crystal & space group & case & theory & remark & result & measured \\
\hline
ZnIn3AsSe4 & P1, #1 & ordered P1 structure with 44% unlike-atom pairs & GGA-PBEsol & - & energy relative to the P1 order with 50% unlike pairs 4.882 meV/atom & - \\
BaAl2TiO6 & R-3, #148 & - & r²SCAN & - & calculated smallest direct gap 3.808 eV & - \\
Ba3Mg3In2Ga & P-62m & +1% biaxial strain in the (11-20) plane & LDA & - & density of states within about 0.2 eV of the Fermi level 0.900 states/eV per atom & - \\
Pb2CGe & R3m & -0.75% uniaxial strain along [0001] & GGA-PBEsol & - & density of states within about 0.2 eV of the Fermi level 0.255 states/eV per atom; mean Fermi velocity 5.595 10⁵ m/s; energy relative to the unstrained cell 0.268 meV/atom; uniaxial stress, positive in tension -0.568 GPa & - \\
ordered W0.5Mo0.5Se2 & Amm2, #38 & - & rev-vdW-DF2 & - & calculated band gap 0.87 eV & W0.5Mo0.5Se2 (monolayer, P63/mmc): optical gap 1.65 eV (monolayer, 12 K, photoluminescence) \\
Pb3Hg2S5 & C2/m, #12 & - & r²SCAN & - & hole mass (harmonic mean over directions) 0.480 m_e & - \\
ScAgIn2 & Fm-3m, #225 & - & r²SCAN & - & lattice constant a 6.975 Å; density 7.487 g/cm³; mean distance to the nearest neighbour 3.020 Å & - \\
CoNi3Si8 & Cmmm, #65 & under biaxial strain of +0.75% in the (010) plane & GGA-PBEsol & - & density of states within about 0.4 eV of the Fermi level 0.207 states/eV per atom; energy relative to the unstrained cell 0.933 meV/atom; mean in-plane stress, positive in tension 1.458 GPa & - \\
ordered MgMnS1.5Se0.5 & R3m, #160 & fixed Mg2Cd2S3Se cell & r²SCAN & - & net moment 1.25 μB per atom & - \\
Tl2Cu2STe & Amm2 & - & LDA & - & calculated band gap 0.00 eV & - \\
Ga2AlAs3 & I-4m2, #119 & under biaxial strain of +1.2% in the (001) plane & GGA-PBEsol & - & energy relative to the unstrained cell 2.118 meV/atom; mean in-plane stress, positive in tension 1.289 GPa & - \\
BaGeV2O8 & P-3m1, #164 & - & r²SCAN & - & energy of formation -2.61 eV per atom & - \\
La2Lu2SiGeO & Cmmm, #65 & - & r²SCAN & - & density 7.609 g/cm³; mean distance to the nearest neighbour 2.632 Å; lattice constant a 6.333 Å; lattice constant b 16.20 Å; lattice constant c 6.334 Å & - \\
C9H7Sb3 & P-1 & - & r²SCAN+D3(BJ) & doubtful: it includes the strain energy of another functional's geometry & energy of formation 0.39 eV per atom & - \\
Ta4W & I4/m, #87 & - & HSE & - & energy of formation -0.06 eV per atom & - \\
Nb2Ni7 & C2/m, #12 & under +3% shear between [100] and [010] & r²SCAN & - & mean distance to the nearest neighbour 2.370 Å; shortest distance from Nb to its first shell of neighbours 2.601 Å; longest distance from Nb to its first shell of neighbours 3.338 Å & - \\
Sn5C & Fmmm, #69 & - & GGA-PBEsol & - & volume 29.7 Å³ per atom & - \\
Ta3Ti2W3 & Immm & -1.6% uniaxial strain along [001] & OFR2 & - & density of states within about 0.2 eV of the Fermi level 1.082 states/eV per atom & - \\
SrFe2Se6 & P-31m, #162 & - & LDA & - & density of states within about 0.2 eV of the Fermi level 0.825 states/eV per atom; spin polarisation near the Fermi level 7.61 %; largest spin moment on one atom 0.832 μB & - \\
C7BrF4N & Pna21 & at 4 GPa & PET-OMAD-S+D3(BJ) (machine-learned potential) & - & volume 11.4 Å³ per atom & C7BrF4N (Pna21) at ambient pressure: volume 14.34 Å³/atom (180 K, diffraction) \\
CsRbPdC2 & P3m1 & - & HSE & - & calculated smallest direct gap 2.549 eV & - \\
SrAuP & P63/mmc & - & CAM-B3LYP & - & volume 23.3 Å³ per atom & - \\
YAuO2 & P6_3/mmc, #194 & - & MACE-MPA-0 (machine-learned potential) & - & volume 17.1 Å³ per atom & - \\
FeMnPt4Ni4 & P4mm, #99 & - & PET-OMat-S (machine-learned potential) & not the ground state & elastic constant C44 115.7 GPa; Poisson's ratio (Hill average) 0.325; longitudinal speed of sound in a polycrystal 4.976 km/s; transverse speed of sound in a polycrystal 2.533 km/s; elastic Debye temperature 360.4 K & - \\
Ba5Zn6 & P-6m2 & - & GGA-PBEsol & - & energy of formation -0.14 eV per atom & - \\
VCr5RhNi & P1, #1 & fixed Ta5VRhNi cell & GGA-PBEsol & doubtful & calculated band gap 0.00 eV & - \\
TiC & P-6m2, #187 & - & WC & - & volume 10.6 Å³ per atom & TiC (Fm-3m): volume 10.13 Å³/atom (diffraction) \\
Gd2Cu2S5 & P4_2/m, #84 & - & GGA-PBEsol & - & volume 19.7 Å³ per atom & - \\
α-Li3N & - & under biaxial strain of -2% in the (0001) plane & AM05 & doubtful & mean electronic relative permittivity 5.944; long-wavelength refractive index (mean over directions) 2.438 & unstrained Li3N (P6/mmm): refractive index 2.12 (at 589 nm, only one index listed) \\
FeNb2S6 & Cm, #8 & +1.6% [010] uniaxial strain & DSH & doubtful: the step to a band edge, which was taken from another method's bands, may not hold here & calculated band gap 1.65 eV & - \\
BaLaPt4 & F-43m, #216 & - & r²SCAN & - & energy of formation -0.99 eV per atom & - \\
Mo5W4Al & P4/mmm & - & HSE & - & calculated band gap 0.00 eV & - \\